First-principles data

* PdPtTe3 (palladium platinum telluride) [R-3m]: rev-vdW-DF2 net spin moment 0.00 μB per atom
* half-Heusler PtScSb [F-43m]: r2SCAN+rVV10 computed EP at the smallest direct gap 6.15 eV, computed absorption onset relative to the band gap 0.42 eV
* Na2ScInO4 (sodium scandium indium oxide) [R-3m], temperature: 300: Boltzmann equation in PET-MAD (on a structure that the potential relaxed and DFT didn't) phonon mean-free-path at a normalised accumulated thermal conductivity of 0.5 at 300 K (Peierls–Boltzmann equation, ML interatomic potential) 15.4 nm
* ordered Mg0.5Zn0.5Rh2Bi [P4/mmm]: DFT (r2SCAN) mass density 11.55 g/cm3, energy relative to the most stable decomposition products 121 meV per atom, energy of cohesion 3.92 eV atom⁻¹, N(EF) 0.27 per eV per atom
* monoclinic InSe: r2SCAN+rVV10 volume 26.6 Å³ per atom
* ThCo3Ni2 [P6/mmm]: r2SCAN, from the Fermi surface average unscreened plasma frequency 3.15 eV
* LiBr·H2O [Pmma]: r2SCAN+rVV10 volume 12.5 Å³ per atom [experiment: LiH2BrO (Cmcm): volume = 12.80 Å³/atom (diffraction)]
* Zn6Ge3Se5S7 [Cm]: r2SCAN with independent particles and HSE06's gap, at long wavelengths static birefringence Δn (IPA) 0.042, n(0) (IPA) 2.43
* Ni2SbTe2 [R-3m]: r2SCAN+rVV10 computed electronic band gap 0.00 eV
* Cd2LaSbO6 [Pc]: DD-r2SCANH with spin-orbit coupling computed electronic band gap 4.15 eV
* intermetallic Ba2SnBi2 [Imm2]: DFT-PBE volume 38.9 Å³ per atom
* Ba6CdSn3Nb2O18 [I4mm]: DFT (r2SCAN) B0 149 GPa
* Ge3TeI2Br2 [P-3m1]: hybrid DFT (HSE06) computed electronic band gap 1.82 eV
* CsSnI2Cl [Pnma]: r2SCAN+rVV10 formation energy per atom -1.27 eV atom⁻¹
* HfPtSi (hafnium platinum silicide) [Pnma]: DFT (r2SCAN) mass density 13.92 g/cm3, energy relative to the most stable decomposition products -98 meV per atom, energy of cohesion 6.76 eV atom⁻¹, N(EF) 0.07 per eV per atom
* CePt5Si (cerium platinum silicide) [P4/mmm]: DFT (r2SCAN) volume 16.8 Å³ per atom
* CaSr3Sb2O [Immm]: DFT (r2SCAN) static dielectric constant 22.7
* Na4Nb4Mo5O27 (sodium niobium molybdenum oxide) [C2]: DFT (r2SCAN) volume 12.9 Å³ per atom
* Rh2Cd5 [Pbam]: DFT (r2SCAN) transport spin polarization (negative if minority spins dominate) 0.0 %, ħω_p (minimum over directions) 2.42 eV, maximum plasma frequency over all directions 5.53 eV, ρ × λ 19.4 10⁻¹⁶ Ω m², ρλ along the best axis 11.1 10⁻¹⁶ Ω m², resistivity × electron MFP, worst axis 37.4 10⁻¹⁶ Ω m²
* CaGeO4H2 [Fdd2]: DFT (r2SCAN) volume 10.4 Å³ per atom
* La2CBr [P-3m1]: DFT (r2SCAN) volume 25.0 Å³ per atom
* Li3BiBrCl5 [P1]: DFT (r2SCAN) mass density 3.51 g/cm3, energy relative to the most stable decomposition products 22 meV per atom, energy of cohesion 3.12 eV atom⁻¹
* Lu2CI2 [P-3m1]: r2SCAN+D4 with independent particles and r2SCAN+D4's gap, where absorption reaches 1 per μm (remark: by direct transitions alone, 0.65 eV above the indirect gap) absorption onset (α = 1 μm⁻¹) 1.34 eV
* HfNb8C8 [P-31m], wavelength: 633, thickness: 10: PBEsol, for the best-conducting or the mean polarisation (remark: above a zero of ε1 at 0.27 eV that is too damped to count) ħω_p of the lowest plasmon (most conductive polarisation or polarisation average) 22.17 eV
* chalcopyrite CuGaS2 [I-42d]: r2SCANh computed electronic band gap 2.03 eV [experiment: band gap = 2.5 eV (chalcopyrite)]
* NaRe2O6 (sodium rhenium oxide) [Fm-3m]: DFT (r2SCAN) transport spin polarization (negative if minority spins dominate) 0.0 %, ħω_p (minimum over directions) 5.89 eV, maximum plasma frequency over all directions 5.89 eV, ρ × λ 11.5 10⁻¹⁶ Ω m², ρλ along the best axis 11.5 10⁻¹⁶ Ω m², resistivity × electron MFP, worst axis 11.5 10⁻¹⁶ Ω m²
* NaSbO2 [C2/c]: hybrid DFT (HSE06) computed min. direct gap 2.38 eV
* CsB(OH)4 [P4/n], no spin: DFT (r2SCAN) mass density 3.22 g/cm3, energy of cohesion 4.39 eV atom⁻¹
* NaCrTiS4 [Pm]: r2SCAN+rVV10 largest site-resolved magnetic moment 2.68 μ_B, Js 0.00 T, energy of the lowest non-ferromagnetic order relative to the ferromagnetic state -14 meV per magnetic atom
* NaSbP2S6 [Pc]: DFT (r2SCAN) computed electronic band gap 1.78 eV
* Cs6PtO2 (cesium platinum oxide) [P-31m]: hybrid DFT (HSE06) computed min. direct gap 2.20 eV
* NaBaIrH6 (sodium barium iridium hydride) [F-43m]: DFT (r2SCAN) mass density 5.04 g/cm3, energy relative to the most stable decomposition products -28 meV per atom, energy of cohesion 3.32 eV atom⁻¹